Task: estimate the r²SCAN+rVV10 result for Rh2Te2BrCl (space group Cm, monoclinic).
Answer: calculated band gap 0.80 eV

Q: What does hybrid DFT (HSE06) give for LiThBiS (space group P4/nmm)?
A: The calculated band gap is 0.55 eV.

Q: What does DFT (r2SCAN) give for phase Pi (Al3Si2O7(OH)3)?
A: The calculated band gap is 6.53 eV.

Task: estimate the hybrid DFT (HSE06) result for CsCeCo2F8 (space group R-3).
Answer: calculated band gap 3.99 eV

Experiment gives Se (P3121) a band gap of 1.74 eV.
Task: estimate the hybrid DFT (HSE06) result for selenium (space group P212121, orthorhombic).
Answer: calculated band gap 2.26 eV

Q: What does hybrid DFT (HSE06) give for C18H33N3O5 (space group P1, triclinic)?
A: The calculated band gap is 6.25 eV.

Task: estimate the hybrid DFT (HSE06) result for La3Cu7Si4 (space group C2/m, monoclinic).
Answer: calculated band gap 0.00 eV

Task: estimate the hybrid DFT (HSE06) result for Li3Fe(BO3)2 (space group P-1).
Answer: calculated band gap 4.18 eV

In the lab, Sr2SnO4 (Cmce) shows an optical gap of 4.6 eV (roughly, at an unstated temperature, by optical absorption).
Q: What does hybrid DFT (HSE06) give for strontium orthostannate (space group Pbam, orthorhombic)?
A: The calculated band gap is 4.14 eV.

Q: What does hybrid DFT (HSE06) give for Rb2TlNi2F7 (space group I4/mmm)?
A: The calculated band gap is 5.04 eV.

Task: estimate the DFT (r2SCAN) result for Ca4Mg3 (space group R-3, rhombohedral).
Answer: calculated band gap 0.00 eV

Task: estimate the hybrid DFT (HSE06) result for RbP2IO8 (space group C2/m, monoclinic).
Answer: calculated band gap 3.70 eV

Q: What does r²SCAN+U give for Ce2AlVO6 (space group P21/c)?
A: The calculated band gap is 0.74 eV.

Task: estimate the r²SCAN+rVV10 result for Cs2BaZnBi2 (space group Pmc21).
Answer: calculated band gap 0.00 eV

Task: estimate the hybrid DFT (HSE06) result for Sr2C3 (space group Fdd2).
Answer: calculated band gap 1.71 eV

Task: estimate the hybrid DFT (HSE06) result for Na3Ag3As2 (space group R-3m).
Answer: calculated band gap 0.73 eV

Q: What does hybrid DFT (HSE06) give for HgZnTe2 (space group Pmn21, orthorhombic)?
A: The calculated band gap is 0.92 eV.

Q: What does hybrid DFT (HSE06) give for CrO(PO4) (space group P-1, triclinic)?
A: The calculated band gap is 3.42 eV.

Q: What does hybrid DFT (HSE06) give for RbLi2InBr6 (space group R-3)?
A: The calculated band gap is 4.14 eV.

Task: estimate the hybrid DFT (HSE06) result for Rb2KAgO2 (space group Pnnm, orthorhombic).
Answer: calculated band gap 2.99 eV

Task: estimate the hybrid DFT (HSE06) result for Ba3Ti2TaO9 (space group P-3m1, trigonal).
Answer: calculated band gap 0.00 eV

Q: What does hybrid DFT (HSE06) give for LiGd2FeO6 (space group R-3, rhombohedral)?
A: The calculated band gap is 2.66 eV.

Task: estimate the hybrid DFT (HSE06) result for PdTi2Se4 (space group C2/m, monoclinic).
Answer: calculated band gap 0.00 eV

Task: estimate the hybrid DFT (HSE06) result for YRhH6 (space group R-3m).
Answer: calculated band gap 1.90 eV

Q: What does hybrid DFT (HSE06) give for Na2CeYTe4 (space group P2/m, monoclinic)?
A: The calculated band gap is 1.95 eV.

Q: What does hybrid DFT (HSE06) give for FeMoO4Cl (space group P4/nmm, tetragonal)?
A: The calculated band gap is 3.44 eV.

Q: What does DFT (r2SCAN) give for PdPtZn6 (space group Fmmm, orthorhombic)?
A: The calculated band gap is 0.00 eV.

Q: What does hybrid DFT (HSE06) give for MoO(HSO4)(SO4) (space group P21/c, monoclinic)?
A: The calculated band gap is 3.47 eV.

Q: What does hybrid DFT (HSE06) give for La2Hf2O5S2 (space group I4/mmm)?
A: The calculated band gap is 3.28 eV.

Task: estimate the DFT (r2SCAN) result for Ca2NiRh4Sb3 (space group P-4m2).
Answer: calculated band gap 0.00 eV

Task: estimate the hybrid DFT (HSE06) result for RbPdPbBi (space group R3m, rhombohedral).
Answer: calculated band gap 0.00 eV

Task: estimate the hybrid DFT (HSE06) result for RbCuThTe3 (space group Cmcm, orthorhombic).
Answer: calculated band gap 1.69 eV